DFT results

Compound & Space group & Case & Functional & Remark & Result & experimental value \\
\hline
Cl6 Mg2 Zn1 & - & S-on-Cl substitution (SCl) (next to 1 Mg and 2 Zn) in a sheet, 1 out of 18 & PBE & - & total spin moment m$_s$ of the cell 1 μB; highest spin magnetic moment among all atomic sites 0.398 μB & - \\
monoclinic Al1 In4 P5 & Cm, monoclinic & As-on-P substitution (AsP) (site 1 of 5), 1 out of 15 & HSE06 & - & calculated largest eigenvalue gap in the neighborhood of the Fermi level 1.503 eV; calculated energy of the lowest unoccupied state relative to the highest occupied state 1.503 eV & Al0.2In0.8P (P63mc): band gap 1.8 eV (nanostructure, 300 K, broad cathodoluminescence peak assigned to the shell) \\
tetragonal Cd1 K1 Sb1 & P4/nmm, tetragonal & - & PBEsol & - & calculated bandgap energy 0.00 eV & - \\
monoclinic Pd2 Pt3 & C2/m, monoclinic & Ni-on-Pd substitution (NiPd), 1 out of 12 & r2SCAN+rVV10 & - & total spin moment m$_s$ of the cell 8.293 μB; highest spin magnetic moment among all atomic sites 1.173 μB & - \\
monoclinic Ge1 N2 O1 Si1 & Cm, monoclinic & neutral O vacancy (VO) (next to 2 Ge), 30-atom simulation cell, with respect to the elemental phases & SevenNet-0 (machine-learned potential) & - & E$_{form}$ 3.67 eV & - \\
trigonal Hf1 S1 Se3 Sn1 & P3m1, trigonal & Br-on-S substitution (BrS), 1 out of 4 & r2SCAN+D3(BJ) & - & lattice parameter a 3.770 Å; lattice constant c 12.41 Å; average distance from the dopant site to its 3 nearest neighbors 2.883 Å; atomic volume change ΔΩ/Ω$_0$ 2.549 % & - \\
tetragonal rubidium tetrachlorocadmate (Rb$_2$CdCl$_4$) & I4/mmm, tetragonal & (100)-oriented surface, thickness t = 5.2 Å & PBE & doubtful: it includes the strain energy of another functional's geometry & γ$_{surf}$ 0.11 J m-2 & - \\
orthorhombic Ta1 W1(010) & Cmme, orthorhombic & thickness t = 11.5 Å & r2SCAN & - & E$_{vac}$ − E$_F$ 4.93 eV & - \\
γ-GaSe & R3m & sheet, 1 layer & r2SCAN+D3(BJ) & - & E$_{vac}$ − E$_{VBM}$ 6.15 eV & GaSe (P-6m2): ionisation energy 5.4 eV (ultraviolet photoemission in ultrahigh vacuum) \\
monoclinic Hf3 S8 Zr1 & C2/m, monoclinic & sheet, 2L & vdW-DF-cx & - & E$_{vac}$ − E$_{VBM}$ 6.28 eV & - \\
rhombohedral B1 Ga1 P2 & R3m, rhombohedral & neutral antisite P on the Ga sublattice (PGa), 28-atom supercell & HSE06@PBE & - & calculated largest eigenvalue gap in the neighborhood of the Fermi level 0.745 eV; calculated energy of the lowest unoccupied state relative to the highest occupied state 0.725 eV & - \\
aluminum (Al) & - & (001) film, approximately 10 Å thick, with In on the outermost Al sites & PBEsol & - & density of states within about 0.2 eV of the Fermi energy 0.430 states/eV per atom & - \\
TaVC2 & P4/mmm & (110) surface, 10.9 Å film & PBE & - & calculated bandgap energy 0.00 eV & - \\
As1 Cl1 Fe2 & - & sheet & WC & doubtful & E$_{vac}$ − E$_F$ 5.35 eV & - \\
Heusler VMn$_2$Al & - & - & PBEsol & doubtful & mean atomic volume 11.9 A^3/atom & - \\
rocksalt titanium nitride & - & Sn-on-Ti substitution (SnTi), 1 out of 16 & PBE & doubtful: it includes the strain energy of another functional's geometry & ΔE$_{sub}$ 7.19 eV & - \\